DFT results

Re (P6<sub>3</sub>/mmc), Ag dissolved by r²SCAN (remark: this method missed its lab check on differences between solutes) → Q<sub>vac</sub> (equilibrium, from the most stable site) 4.84 eV
bare Ru(0001), Al atom (in CH3AlCl; bonded to C and Cl, and to 3 Ru of the surface) of reacted AlMeCl2 (split into CH3AlCl (on Ru) and Cl (on Ru)), coverage 0.99 per nm² by r²SCAN on r²SCAN+rVV10 geometries (remark: other products may be lower) → ground-state q<sub>Bader</sub>(Al) 2.00 e, final-state Bader charge of Al, including the core-hole charge 1.19 e, gain in QTAIM electron population of the adsorbate due to the core hole (exaggerates the charge transfer) 1.58
GaN(0001) with NH<sub>2</sub> on three of every four top Ga atoms and NH<sub>3</sub> on the fourth, with adsorbed HfCl<sub>4</sub>, coverage 0.95 per nm², intact by RPA@PBEsol//r²SCAN+rVV10 (remark: not checked against measurements; the slab has an unscreened polarization field) → E<sub>slab</sub>+ads − E<sub>slab</sub> − E<sub>ads</sub>,free -1.42 eV
gaseous PH3, name: phosphine by ωB97X-D3(BJ) → energy of zero-point vibrations 0.663 eV
Si-doped tetragonal Hf<sub>0.5</sub>Zr<sub>0.5</sub>O<sub>2</sub> (P42/nmc) with 6.25% of the cation sites substituted, stress-free, one quasi-random Hf15Zr15Si2O64 cell by LDA (remark: the same calculation in r2SCAN+rVV10 missed its lab check; the tetragonal cell is distorted, and is tetragonal only on average; the cell is held, and may deform if free; functionals disagree widely) → mean strain-clamped static permittivity, electronic plus ionic 58.8, minimum principal value of the static relative permittivity tensor at fixed strain 20.8, intermediate principal component of the static permittivity tensor (clamped) 42.2, ε<sub>max</sub>^S (static, largest principal value) 113.5
amorphous SiO2 with 4.1 OH per nm², bis(ethylcyclopentadienyl)ruthenium adsorbed on a full inhibitor layer of butanoic acid (bound by nPrCOOH + OH* → C4H7O2* + H2O; 3.4 per nm²), less one molecule per cell,, 1.45 nm² cell by transition-state theory on rev-vdW-DF2//r²SCAN+rVV10 (remark: not checked against measurements; one patch of a glass that a learned potential made; the slab has a lower form; with estimated vibrations) → Arrhenius E<sub>des</sub> for intact molecular desorption at 250 °C 0.60 eV, common logarithm of k<sub>des</sub> in s⁻¹ for the molecularly adsorbed species leaving intact at 150 °C 11.1, common logarithm of k<sub>des</sub> in s⁻¹ for the molecularly adsorbed species leaving intact at 250 °C 12.5
monoclinic HfO<sub>2</sub>, As-on-Hf substitution, charge -1, no free-carrier scattering, 1e20 defects/cm³ by r²SCAN + T-matrix and Boltzmann transport (remark: this method missed its lab check on dopants that give free carriers; the defect's scattering is probably a little low; the host's anharmonic force constants fit less well than usual) → mean defect scattering rate of 1.5 THz phonons 1.6 ns⁻¹, mean defect scattering rate of 2 THz phonons 5.5 ns⁻¹, mean defect scattering rate of 3 THz phonons 27 ns⁻¹, mean defect scattering rate of 4 THz phonons 57 ns⁻¹, mean defect scattering rate of 6 THz phonons 59 ns⁻¹, mean defect scattering rate of 8 THz phonons 96 ns⁻¹
pyridine adsorbed on bare rutile SnO2(110), coverage 0.78 per nm², intact by r²SCAN+rVV10 → deformation energy of the surface 0.31 eV, adsorbate deformation energy 0.04 eV, interaction energy between the distorted adsorbate and distorted surface -2.41 eV, nonlocal dispersion contribution to the adsorption energy -0.37 eV
In-La co-doped wurtzite AlN with 8.33% In and 8.33% La on the cation sites, stress-free, one quasi-random Al40In4La4N48 cell by LDA → c-axis longitudinal acoustic velocity with piezoelectric stiffening 8.92 km/s
amorphous In-Ga oxide (In:Ga = 1:5), O atom (neighbours Ga at 1.84 Å (which has 4 O), Ga at 1.85 Å (4 O), Ga at 1.96 Å (5 O); H at 2.12 Å; 2.12 Å from the defect) at interstitial H (charge 0; as unbonded H; nearest metals Ga at 2.2 Å, Ga at 2.9 Å, Ga at 3.0 Å, Ga at 3.1 Å and Ga at 3.1 Å) by HSE06 on r²SCAN geometries (remark: a learned potential made the glass; this form is never the stable one in HSE06) → spin-up minus spin-down s-electron count in the atomic PAW sphere 0.006 electrons, p component of the local spin magnetization in the PAW sphere 0.065 electrons
free pair of neutral yttrium and bismuth atoms, lowest electronic state found, spin-unrestricted by scalar-relativistic r²SCAN → mean-square total spin ⟨S²⟩ at a distance of 0.35 Å 0.00, mean-square total spin ⟨S²⟩ at a distance of 0.4 Å 2.05, mean-square total spin ⟨S²⟩ at a distance of 0.45 Å 12, mean-square total spin ⟨S²⟩ at a distance of 0.5 Å 6.01, mean-square total spin ⟨S²⟩ at a distance of 0.6 Å 2.01, mean-square total spin ⟨S²⟩ at a distance of 0.7 Å 2.01
D019 MoIr<sub>3</sub>, (11-20) top surface, current in that plane and perpendicular to [0001], single crystal with fully diffuse surfaces by r²SCAN + a Boltzmann size-effect model (remark: not checked against measurements; its bulk resistivity comes from a calculation that missed its lab check) → 295 K resistivity of a square nanowire, 5 nm × 5 nm cross-section 30.5 micro-ohm cm, 295 K resistivity of a square nanowire, 10 nm × 10 nm cross-section 22.9 micro-ohm cm, 295 K resistivity of a square nanowire, 20 nm × 20 nm cross-section 18.8 micro-ohm cm
a single Ni adatom on Co(0001) by RPBE → shortest distance to an Co atom at the transition state of the lowest-barrier hop 2.27 Å, vertical distance above the clean surface's outermost atom at the saddle of the minimum-barrier hop 1.81 Å, Bader charge at the saddle point of the lowest-barrier hop -0.04 e, adatom local spin magnetic moment, magnitude, by Hirshfeld analysis at the saddle of the minimum-barrier hop 0.94 Bohr magnetons
B on Ru's site in amorphous Ru50Ta50, mean over sites by RPBE on r²SCAN geometries (remark: not checked against measurements; a learned potential made the glass; only 2 sites gave a value) → site-substitution energy against elemental bulk B and Ru 0.29 eV
D019 MoRh<sub>3</sub> by r²SCAN → lattice parameter a 5.4617 Å, c lattice constant 4.3365 Å; vs experiment: a = 5.456, c = 4.35 Å
a shorted capacitor of polar (Pca21) HfO2 (001) between Re(0001) electrodes, 8 cation planes thick, hcp Re strained to fit the film, abrupt single-domain model, polarization counted from cubic fluorite by HSE06 band edges on the r²SCAN+rVV10 line-up (remark: this method missed its lab check; the electrode is strained by up to 5.3%) → electron barrier Φ<sub>e</sub> at the interface with negative bound polarization charge 1.99 eV, electron barrier Φ<sub>e</sub> at the interface with positive bound polarization charge 3.07 eV, Φ<sub>p</sub> (P pointing away from the interface) 4.22 eV, hole SBH at the interface on the head side of the polarization vector 3.15 eV
gas-phase dissociation SnMe2(OH) → SnMe(OH) + CH3 by r²SCAN-D4//ωB97X-D3(BJ) (remark: not checked against measurements) → BDE(0 K) 1.20 eV
SiIN(C(CH3)(NCH3))(CH3) adsorbed on Ru/Si-terminated CsCl-type RuSi(110) by rev-vdW-DF2 (remark: this method missed its lab check) → formation energy relative to CH<sub>4</sub>(g), NH<sub>3</sub>(g), SiH<sub>4</sub>(g), HI(g) and H<sub>2</sub>(g) 1.24 eV
Al1 Ir1 (Pm-3m), unsupported nanowire of diameter 0.57 nm with its axis along [111], made, 10 atoms per repeat, as Al5Ir5, 300 K, current along the wire by PBEsol on rescaled r²SCAN geometries (remark: not checked against measurements; gapped, so only thermal carriers conduct and the value is very unsure) → ballistic Landauer conductance 0.888 G₀, conductance per unit cross-section in the ballistic limit 0.266 ×10¹⁵ S/m², (G<sub>bal</sub>/A)/(G<sub>bal</sub>/A)_bulk 0.820, σ/σ<sub>bulk</sub> (same constant τ) 0.195
an extra Rh atom in amorphous Ta40W35Si25, relaxed from the largest voids, mean over sites by r²SCAN (remark: this method missed its lab check; a learned potential made the glass; other atoms move most in some hops; the glass settled further at some sites; single hops understate the barrier to diffusion) → energy barrier of the most facile single hop 1.34 eV, solution energy at the easiest hop's saddle against bulk Rh 0.83 eV
Si(001)-2×1 with H background coverage around the reaction site and one P atom just beneath that site, reaction Si2H6(g) → SiH3* + SiH3* (dissociative adsorption) at the two atoms of one dimer (bare Si and bare Si), 2.36 nm² cell by HSE06-D3(BJ)//r²SCAN+rVV10 (remark: not checked against measurements; its electronic state is in doubt) → overall reaction energy, from the separated reactants to the product -1.91 eV
a free-standing (110) film of 7 cation layers cut from tetragonal (P42/nmc) Hf0.5Zr0.5O2, indexed on a 3.6 × 3.6 × 5.2 Å cell, Hf and Zr in alternate planes, bare by r²SCAN+rVV10 (remark: not checked against measurements; the film left that phase as it relaxed, and what it became depends on the search) → mean bond length in cation plane 1 from the higher-E<sub>vac</sub> surface 2.045 Å, mean bond length in cation plane 2 from the higher-E<sub>vac</sub> surface 2.097 Å, mean bond length in cation plane 3 from the higher-E<sub>vac</sub> surface 2.123 Å, mean bond length in cation plane 4 from the higher-E<sub>vac</sub> surface 2.124 Å, mean bond length in cation plane 5 from the higher-E<sub>vac</sub> surface 2.123 Å, mean bond length in cation plane 6 from the higher-E<sub>vac</sub> surface 2.116 Å
rutile TiO<sub>2</sub> codoped with 4 In_Ti and 4 Sb_Ti per 8 f.u., lowest arrangement found, stress-free, space group P-421m, the ideal rutile cell's axes a ≤ b by LDA (remark: not checked against measurements) → lattice parameter a 4.727 Å, b-axis lattice constant 4.727 Å, c lattice parameter 3.219 Å, volume per formula unit 35.96 Å³
Si2 V1 (P6<sub>2</sub>22), freestanding (0001) thin film (t = 0.42 nm), 2 atomic layers, 300 K, current along [11-20] by RPBE on rescaled r²SCAN geometries (remark: not checked against measurements) → conductance per unit width in the ballistic limit 1.86 G₀/nm, conductance per unit cross-section in the ballistic limit 0.338 ×10¹⁵ S/m², (G<sub>bal</sub>/A)/(G<sub>bal</sub>/A)_bulk 0.812, σ/σ<sub>bulk</sub> (same constant τ) 1.75, max(G<sub>up</sub>, G<sub>down</sub>)/G<sub>total</sub> in the ballistic limit 50 %
clean Si(111)-2×2 with adatoms, band of the Si-Cl stretch of Cl bonded to Si (2 modes per cell) at the reacting site after the step SiH2Cl2(g) → SiH2Cl* + Cl* (at an adatom and the nearest rest atom (bare Si and bare Si)), 1.5 nm² cell by GGA-PBEsol (remark: not checked against measurements; the product may have lower forms; rough, from few k-points) → sum of the two in-plane components of the infrared intensity per cell 64 km/mol
W (110), bare, MoCl5 adsorbed on a full inhibitor layer of HCOOH (bound by HCOOH → CHO2* + ½ H2; 7.4 per nm²), less one molecule per cell,, 1.48 nm² cell by transition-state theory on rev-vdW-DF2//r²SCAN+rVV10 (remark: not checked against measurements; with estimated vibrations) → Arrhenius E<sub>des</sub> for intact molecular desorption at 400 °C 1.68 eV, common logarithm of k<sub>des</sub> in s⁻¹ for the molecularly adsorbed species leaving intact at 250 °C 2.5, common logarithm of k<sub>des</sub> in s⁻¹ for the molecularly adsorbed species leaving intact at 400 °C 6.1, common logarithm of k<sub>des</sub> in s⁻¹ for the molecularly adsorbed species leaving intact at 550 °C 8.4
Ti_1 on Cu(110) by transition-state theory on r²SCAN+rVV10 (remark: this method missed its lab check on barriers; the adatom is metastable, as it's lower once it enters or rearranges the surface) → hopping rate per path in the second easiest direction at 25 °C 2.4e-13 s⁻¹, hopping rate per path in the second easiest direction at 100 °C 2.9e-08 s⁻¹, hopping rate per path in the second easiest direction at 250 °C 0.018 s⁻¹, hopping rate per path in the second easiest direction at 400 °C 30 s⁻¹
β-Ga<sub>2</sub>O<sub>3</sub> (C2/m), Si interstitial, in the growth that favours it most, with chemical potentials relative to the elements of -2.33 eV for Si by r²SCAN with HSE06 band edges + a hydrogenic model with r²SCAN's band mass (remark: a lower state may be missing; not checked against measurements) → ΔE<sub>f</sub>(q = +1) with the Fermi energy at the VBM 2.73 eV, ΔE<sub>f</sub>(q = 0) with the Fermi energy at the VBM 6.89 eV
alpha-MoSi<sub>2</sub>, P-on-Mo substitution by r²SCAN (remark: not checked against measurements) → trace of the relaxation volume tensor 7.1 Å³, rate of change of formation energy with (001) in-plane biaxial tensile strain -170 meV/%, minimum ∂E<sub>form</sub>/∂ε over orientations, uniaxial tension along [100] with lateral relaxation -102 meV/%, highest slope of formation energy vs. tensile strain among defect orientations, uniaxial stress along [100] -27 meV/%
FSG dielectric (SiOF) with [F] = 7 at.% (Si<sub>36</sub>F<sub>8</sub>O<sub>68</sub>), reaction Si-O + HCl → Si-Cl + H-O of one molecule with one Si-O bond, at one 1.59 Å bond picked as typical, with the attacked Si bonded to 1 F and 3 O, and the leaving O to 2 Si at an angle of 153° to the bond by r²SCAN on r²SCAN+rVV10 geometries (remark: barely checked against measurements; the glass is a bond-switching model; probably about 0.2 eV too low, to judge by coupled cluster on molecules; the attacked bond doesn't fully break) → transition-state energy relative to the gas-phase molecule and pristine glass 1.98 eV, activation energy relative to the molecule's lowest-energy state next to the bond 2.02 eV
aqueous Si(OH)<sub>3</sub>-OSiH<sub>3</sub> + F⁻ reaction (Si–O cleavage, SiO<sub>2</sub> cluster model), 1 further explicit water, etchant at 1 mol/L, associative path by ωB97M-V/C-PCM//B3LYP-D4 (remark: this method missed its lab check; with so few waters the separated reactants lie too high, so the etchant seems too reactive) → free energy of activation ΔG<sub>act</sub> (25 °C, max. rise from reactants or any prior minimum) 38.4 kJ/mol, log10 k (Eyring, per bond, k in s⁻¹, 25 °C, 1 M etchant) 6.1
amorphous InGaZnO4 of low density (4.75 g/cm³), In atom (with a share of the trapped electrons; neighbours O at 2.09, 2.15 and 2.18 Å; nearest metal Zn at 2.79 Å; 1.62 Å from the defect) at an O vacancy (charge 0; the missing O was bonded to 1 In, 1 Ga and 1 Zn; nearest metals In at 1.6 Å, Ga at 1.7 Å, Zn at 1.8 Å, In at 3.7 Å and Zn at 4.0 Å) by r²SCAN (remark: not checked against measurements; a learned potential made the glass; with the core hole its sign may differ) → initial-state In 1s binding energy relative to the average for indium in the defect-free film 0.73 eV, change in the atom's initial-state In 1s binding energy on introducing the defect 0.29 eV